First-principles data

* orthorhombic InWO4 (indium tungsten oxide) (#65): GW (G0W0 from r2SCAN) calculated smallest valence-to-conduction band separation at the same k-point 2.04 eV, absolute energy difference between the majority- and minority-spin VBMs 2.65 eV, separation of the spin-resolved conduction band edges Ec↑ and Ec↓ 0.20 eV, quasiparticle renormalization factor Z at the VBM 0.75, spectral weight of the quasiparticle peak at the CBM 0.78
* tetragonal Ag2SiAs2 (#122): HSE06 calculated smallest valence-to-conduction band separation at the same k-point 0.56 eV, calculated band gap with SOC 0.55 eV
* rhombohedral AgH3F4 (#167): HSE06 calculated smallest valence-to-conduction band separation at the same k-point 4.75 eV, calculated band gap with SOC 4.58 eV, calculated lowest direct energy gap with spin–orbit effects 4.58 eV
* monoclinic Sn3S4 (tin sulfide) (#12): GW (G0W0 from r2SCAN) calculated smallest valence-to-conduction band separation at the same k-point 0.81 eV, quasiparticle renormalization factor Z at the VBM 0.75, spectral weight of the quasiparticle peak at the CBM 0.76, calculated band gap with SOC 0.80 eV, calculated lowest direct energy gap with spin–orbit effects 0.80 eV
* rhombohedral KZn4Sb3O12 (#146): GW (G0W0 from r2SCAN) calculated smallest valence-to-conduction band separation at the same k-point 4.49 eV, quasiparticle renormalization factor Z at the VBM 0.77, spectral weight of the quasiparticle peak at the CBM 0.83, calculated band gap with SOC 4.28 eV, calculated lowest direct energy gap with spin–orbit effects 4.49 eV
* monoclinic Na3La2YSe6 (sodium lanthanum yttrium selenide) (#12): r2SCAN+rVV10 calculated smallest valence-to-conduction band separation at the same k-point 2.50 eV
* orthorhombic MgHf2O5 (magnesium hafnium oxide) (#63): GW (G0W0 from r2SCAN) calculated smallest valence-to-conduction band separation at the same k-point 7.16 eV, quasiparticle renormalization factor Z at the VBM 0.78, spectral weight of the quasiparticle peak at the CBM 0.85, calculated band gap with SOC 7.15 eV, calculated lowest direct energy gap with spin–orbit effects 7.15 eV
* orthorhombic Eu(BF4)Cl (#31): HSE06 calculated smallest valence-to-conduction band separation at the same k-point 4.85 eV
* monoclinic C7H4S3 (#15): HSE06 calculated smallest valence-to-conduction band separation at the same k-point 2.41 eV, calculated band gap with SOC 2.41 eV
* orthorhombic In5P3S3 (#25): HSE06 calculated smallest valence-to-conduction band separation at the same k-point 1.73 eV, calculated band gap with SOC 1.73 eV
* orthorhombic C4H11NO2S (#31): HSE06 calculated smallest valence-to-conduction band separation at the same k-point 7.96 eV, calculated band gap with SOC 7.70 eV
* Sr2(CN2)Cl2 (C2/m): HSE06 calculated smallest valence-to-conduction band separation at the same k-point 5.92 eV, calculated band gap with SOC 5.46 eV
* BaAg2SiTe2S2 (C2): HSE06 calculated smallest valence-to-conduction band separation at the same k-point 1.18 eV, calculated band gap with SOC 1.18 eV, calculated lowest direct energy gap with spin–orbit effects 1.18 eV
* vacancy-ordered double perovskite Rb2SnBr6 (#225): GW (G0W0 from r2SCAN) calculated smallest valence-to-conduction band separation at the same k-point 3.51 eV, quasiparticle renormalization factor Z at the VBM 0.78, spectral weight of the quasiparticle peak at the CBM 0.81, calculated band gap with SOC 3.42 eV, calculated lowest direct energy gap with spin–orbit effects 3.42 eV
* monoclinic KAuGeS3 (#14): HSE06 calculated smallest valence-to-conduction band separation at the same k-point 3.21 eV, calculated band gap with SOC 3.02 eV, calculated lowest direct energy gap with spin–orbit effects 3.05 eV
* triclinic CoSnF6·6H2O (#2): HSE06 calculated smallest valence-to-conduction band separation at the same k-point 4.23 eV, calculated band gap with SOC 4.16 eV
* Na3VO3Se (R3c): r2SCAN calculated smallest valence-to-conduction band separation at the same k-point 3.16 eV
* tetragonal Cs3Mg2Cl7 (cesium magnesium chloride) (#139): HSE06 calculated smallest valence-to-conduction band separation at the same k-point 6.24 eV, calculated band gap with SOC 6.04 eV
* orthorhombic RhSbSe3 (#62): HSE06 calculated smallest valence-to-conduction band separation at the same k-point 1.34 eV, calculated band gap with SOC 0.98 eV, calculated lowest direct energy gap with spin–orbit effects 1.29 eV
* Sr3PbBr6Cl2 (C2/m): HSE06 calculated smallest valence-to-conduction band separation at the same k-point 4.78 eV, calculated band gap with SOC 3.96 eV, calculated lowest direct energy gap with spin–orbit effects 4.07 eV
* tetragonal Mg2PoS (#122): HSE06 calculated smallest valence-to-conduction band separation at the same k-point 2.40 eV, calculated band gap with SOC 1.97 eV, calculated lowest direct energy gap with spin–orbit effects 1.97 eV
* triclinic GdPSe3S (#2): r2SCAN+rVV10 calculated smallest valence-to-conduction band separation at the same k-point 1.66 eV
* CaAgBr4 (P21/c): HSE06 calculated smallest valence-to-conduction band separation at the same k-point 1.25 eV
* zircon ScVO4: GW (G0W0 from r2SCAN) calculated smallest valence-to-conduction band separation at the same k-point 4.68 eV, quasiparticle renormalization factor Z at the VBM 0.74, spectral weight of the quasiparticle peak at the CBM 0.75; vs observed: optical gap = 3.49 eV (77 K, lowest band of the luminescence excitation spectrum)
* orthorhombic Sr3(BO3)2 (#58): HSE06 calculated smallest valence-to-conduction band separation at the same k-point 5.30 eV, calculated band gap with SOC 5.30 eV
* La5MnOs3O16 (P-1): HSE06 calculated smallest valence-to-conduction band separation at the same k-point 2.06 eV
* trigonal CsPmMo2O8 (cesium promethium molybdenum oxide) (#164): HSE06 (remark: 4f levels left out) calculated smallest valence-to-conduction band separation at the same k-point 5.59 eV
* orthorhombic NaV6O11 (sodium vanadium oxide) (#36): HSE06 calculated smallest valence-to-conduction band separation at the same k-point 1.43 eV
* triclinic Ag2Cr3TaS8 (silver chromium tantalum sulfide) (#1): HSE06 calculated smallest valence-to-conduction band separation at the same k-point 1.54 eV, calculated band gap with SOC 1.47 eV
* monoclinic ErTmAg2S4 (erbium thulium silver sulfide) (#10): HSE06 (remark: 4f levels left out) calculated smallest valence-to-conduction band separation at the same k-point 3.11 eV
* orthorhombic CsRbPtTe2 (cesium rubidium platinum telluride) (#44): HSE06 calculated smallest valence-to-conduction band separation at the same k-point 2.35 eV, calculated band gap with SOC 1.64 eV, calculated lowest direct energy gap with spin–orbit effects 2.19 eV
* C14H10Cl2O2 (P-1): HSE06 calculated smallest valence-to-conduction band separation at the same k-point 4.50 eV, calculated band gap with SOC 4.49 eV